Crystal; Symmetry; Case; Method; Result; observed
CaNi₂Si; P6₃/mmc, hexagonal; -; GGA-PBEsol; formation energy -0.57 eV atom⁻¹; -
TaMoS₄; P6̄m2, hexagonal; -; LDA; V/N 17.5 Å³/atom; -
KYO2; R-3m; -; GGA-PBEsol; calculated Eg 3.95 eV; -
Na2Si2O5; I41/a; -; HSEsol; calculated Eg 5.73 eV; -
YSc₂N₃; C2/m, monoclinic; C2/m chemical order, 50% hetero-pairs; r²SCAN; directionally averaged hole effective mass (harmonic mean) 0.366 m_e; -
AgGaSeTe; Cm; -; LDA; "electronic DOS in a window of about ±0.2 eV centered on the Fermi energy 0.403 states/eV per atom; average Fermi velocity 6.888 10⁵ m/s"; -
NbReS₄; P6̄m2, hexagonal; -; LDA; electronic DOS in a window of about ±0.2 eV centered on the Fermi energy 0.773 states/eV per atom; -
monoclinic NbTe₂; -; -; optB86b-vdW; calculated Eg 0.00 eV; band gap = 0 eV (a metal, no gap)